Simulation summary

Compound	Space group	System	Functional	Remark	Result	expt.
Ru2Si	Fm-3m, No. 225	(110) surface plane	r2SCAN	-	E_vac − E_F 4.9 eV	-
ZrGeO4	I41/a	-	r2SCAN	-	volumetric mass density 6.02 g/cm³; cohesive energy (E_coh) 6.29 eV per atom	-
IrRh3Sc4	I4/mmm, No. 139	-	r2SCAN	-	net magnetization 0.0 μ_B/atom	-
MoSeTe	P63mc, No. 186	-	optB86b-vdW	-	net magnetization 0.0 μ_B/atom	-
Mo2O4Zn	Imma, No. 74	-	r²SCAN+U	-	volumetric mass density 6.30 g/cm³; formation energy with respect to competing phases 47 meV atom⁻¹	-
AuCs3Si4	Pmmn, No. 59	-	HSE06	-	E_form -0.2 eV per atom	-
BiInSe2	C2, No. 5	-	r²SCAN+rVV10	-	volume 31 A^3/atom	-
B3O13SbTi3	R3, No. 146	-	r2SCAN	-	bulk modulus K 149 GPa	-
BiGaMg2O6	R3, No. 146	-	HSE06	-	theoretical bandgap energy 3.1 eV	-
B4O5N3H7	P21	-	HSE06+D3	-	net magnetization 0.0 μ_B/atom	-
AsGe3P3	Pnma, No. 62	-	HSE06	-	formation energy with respect to competing phases 4 meV atom⁻¹	-
Y4C3	I-43d	-	r2SCAN	-	volumetric mass density 5.32 g/cm³; formation energy with respect to competing phases 53 meV atom⁻¹; cohesive energy (E_coh) 6.01 eV per atom	-
NiO3Ti	R3c, No. 161	-	r²SCAN+U, with HSE06's ε∞	-	max. Gamma-point phonon frequency (incl. LO/TO splitting) 800 1/cm; largest principal refractive index 2.33	-
CaCl6Ti	P321, No. 150	temperature: 300	Boltzmann equation in PET-MAD, on a structure that the potential relaxed and DFT didn't	-	mean LTC at 300 K (phonon Boltzmann equation, machine-learned force field) 0.82 W/mK; maximum directional lattice thermal conductivity κ_lat at T = 300 K (BTE with MLIP force constants) 0.98 W/mK; phonon thermal conductivity κ_ph in the direction where it is lowest, from the Boltzmann equation with an ML potential at 300 K 0.75 W/mK; highest-to-lowest directional ratio of lattice thermal conductivity κ_l at 300 K obtained by solving the BTE with a machine learning potential (MLP) 1.30; isotropic average of κ_l at 300 K in the absence of isotopic disorder (MLFF-based Boltzmann transport calculation) 0.83 W/mK; average fractional linewidth Γ/ω at T = 300 K from the phonon BTE with an ML potential 5.16 %	-
CdSeTe	P213, No. 198	-	r2SCAN	-	E_form -0.4 eV per atom	-
CaCoN	P42/mmc, No. 131	temperature: 300	r2SCAN	-	four-phonon contribution to the total scattering rate of heat-carrying phonons at 300 K (BTE, r2SCAN) 5.6 %; MFP below which phonons contribute 50% of κ_lat at 300 K (r²SCAN, BTE) 25.8 nm	-
GeMgO3 ilmenite	-	-	HSE06	-	theoretical minimum vertical gap between the valence and conduction bands 6.08 eV; theoretical fundamental gap including spin–orbit effects 5.94 eV	GeMgO3 (Pbca): optical gap = 5.68 eV (polycrystal, 295 K, diffuse reflectance)
Ca6O8Sn	Fm-3m, No. 225	-	HSE06	-	highest Γ-point phonon frequency without LO–TO splitting (HSE06) 557 1/cm; band strength A of the most intense infrared absorption with the HSE06 hybrid functional 4987 km/mol per formula unit; volume-normalized sum of all IR mode intensities calculated with HSE06 44.47 km/mol per Å³; HSE06-calculated ratio of the strongest infrared line's strength to the summed strength of all lines 52 %; HSE06 frequency of the most intense IR mode 298 1/cm	-
AsCu4Se4Si	I-4, No. 82	-	r²SCAN, for the best-conducting or the mean polarisation	above a zero of ε1 at 1.16 eV that is too damped to count	lowest plasmon energy for the most conductive or the average polarisation 17.08 eV	-
BiCs2F6K	Fm-3m, No. 225	-	HSE06 with spin-orbit coupling where it matters, at 300 K	-	density of states effective mass of holes calculated with the HSE06 hybrid functional 6.93 m_e	-
Sb(BO3)(TeO3)	P-1	-	r²SCAN+rVV10	-	net magnetization 0.0 μ_B/atom	-
Bi4O12Rb3	Im-3m, No. 229	-	r2SCAN	-	bulk modulus K 95 GPa	-
MgZr2O5	Cmcm	-	Boltzmann equation in r²SCAN	-	relative coherence contribution to the lattice thermal conductivity at 300 K (BTE, r2SCAN) 4.73 %; ratio of largest to smallest principal lattice thermal conductivity at 300 K from the phonon Boltzmann equation at the r²SCAN level 1.29; lattice thermal conductivity along the least conductive direction at 300 K (BTE, r2SCAN) 8.06 W/mK; average phonon linewidth-to-frequency ratio at 300 K from the Boltzmann transport equation with r2SCAN 2.58 %; avg. lattice thermal conductivity (LTC) at 300 K with the r2SCAN meta-GGA 9.5 W/mK	-
ordered Sn0.75Ge0.25O2	Immm, No. 71	(031) surface plane	r2SCAN	may be polar	γ_surf 1.5 J/m2	-
Nb8O7Re4V2	P4/mmm, No. 123	-	r2SCAN	-	volumetric mass density 10.33 g/cm³; formation energy with respect to competing phases 59 meV atom⁻¹; cohesive energy (E_coh) 6.83 eV per atom; DOS(E_F) 0.37 per eV per atom	-
WSeS	P-3m1	-	PBEsol, with HSE06's band energies	-	percentage of hole resistivity due to acoustic phonon scattering (rounded to the nearest 5%) 40 %; hole transport lifetime τ_tr 130 fs; c-axis hole mobility (tetragonal, trigonal or hexagonal crystal) 140 cm2/V·s; mobility of holes along the most favourable axis, computed using full matrix elements 460 cm2/V·s; abs(S) at n_h = 10¹⁸ cm⁻³ (same model) 380 μV/K; hole DOS effective mass from the HSE06 band structure 0.67 m_e	-
Cl3CsSi	R3m, No. 160	-	r²SCAN+rVV10	-	shear modulus G 5 GPa; tensile modulus 13 GPa	-
B5CMg3	P-6m2, No. 187	-	r2SCAN	-	volumetric mass density 2.81 g/cm³; cohesive energy (E_coh) 4.97 eV per atom; DOS(E_F) 0.164 per eV per atom	-
Ir6Ga2B	Fm-3m	-	r²SCAN+rVV10	-	volume 14 A^3/atom	-
Hf3O	P-31m, No. 162	-	PBEsol	-	net magnetization 0.0 μ_B/atom	-
ordered CdSb0.5As0.5	P21/c, No. 14	temperature: 600, bands: hse06, carriers: holes, doping: 19	AMSET without the carriers' screening of phonons (r²SCAN's bands fitted to HSE06's, with spin-orbit coupling)	-	μ_h (AMSET, 600 K) 78 cm2/V·s; second-best-axis μ_p at 600 K computed with AMSET 83 cm2/V·s; polar optical phonon (POP) fraction of intrinsic hole scattering at 600 K 96 %; Fröhlich scattering rate for holes in the pristine material at 600 K 61.1 per ps; AMSET-calculated mobility at 600 K for a hole concentration of 10¹⁹ cm⁻³ 72 cm2/V·s; hole conductivity σ_p from AMSET (10¹⁹ holes/cm³, 600 K) 116 S/cm	-
RuS	P63/mmc, No. 194	-	HSE06	-	theoretical bandgap energy 0.0 eV	-